Simulation summary

Q: What does LDA give for a neutral B-on-P antisite in a sheet of BP (32-atom cell)?
A: The E_vac − E_VBM is 5.50 eV.

Task: estimate the PBEsol result for the (110) surface of NaH (space group Fm-3m) (8.5 Å film).
Answer: E_vac − E_VBM 3.99 eV

Task: estimate the r2SCAN+D3(BJ) result for a two-dimensional crystal of monoclinic HgPSe3 (space group #15) (2-layer).
Answer: EA 4.43 eV

Task: estimate the PBE+U result for the point defect Hg_Ga in rhombohedral AlGaO3 (space group #148) (sublattice concentration 1/8).
Answer: total magnetization of the cell 1 μ_B and maximum atom-resolved spin moment 0.182 μ_B

Q: What does PET-OMAD-S (machine-learned potential) give for the (11-20) trigonal GaInP2 surface (space group #156) (film thickness 4.0 Å)?
A: The γ_surf is 0.59 J/m^2.

Q: What does r2SCAN+D3(BJ)-ATM give for rhombohedral K2O6BrCl (space group #160)?
A: The electron effective mass m* is 0.89 m₀.

Task: estimate the PBE result for WC-type VN (space group #187).
Answer: mean Fermi velocity ⟨v_F⟩ 2.533 10⁵ m/s

Task: estimate the PBEsol result for monoclinic BiSbAsPO8 (space group #6).
Answer: electron effective mass m* 0.88 m₀

Q: What does LAK give for the point defect Sn_Ti in rhombohedral ZrTiCN (space group #160) (doped with 25% tin)?
A: The N(E) within ~0.4 eV of E_F is 0.294 states/eV per atom.

Task: estimate the optB88-vdW result for the (11-20) α-Bi surface (film thickness 6.9 Å).
Answer: calculated band gap 0.23 eV
Experiment gives bulk Bi (R-3m) a smallest direct gap of 0.01 eV (semimetal, gap at L point, approximate).

Task: estimate the HSEsol result for a sheet of MoTe2.
Answer: calculated band gap 1.70 eV

Q: What does HSE06@PBE give for the (100) matlockite-type SrFBr surface (space group #129) (film thickness 10.5 Å)?
A: The E_vac − E_VBM is 6.64 eV.

Task: estimate the TPSS result for the point defect Hf_W in hexagonal Mo3W2N5 (space group #187) (doped with 25% hafnium).
Answer: N(E) within ~0.4 eV of E_F 0.507 states/eV per atom

Task: estimate the r2SCAN result for a two-dimensional crystal of rhombohedral GaInSe2 (space group #160) (1 monolayer) (remark: doubtful).
Answer: EA 4.33 eV

Q: What does PBE+D3 give for a two-dimensional crystal of rhombohedral Sb2Se2Te (space group #166) (3-layer)?
A: The EA is 4.66 eV.

Q: What does PBE give for Co2Al5 (space group C2/m)?
A: The cell volume per atom is 13.4 Å3/atom.
Measurements on Co2Al5 (P63/mmc) find a volume of 13.67 Å³/atom (diffraction).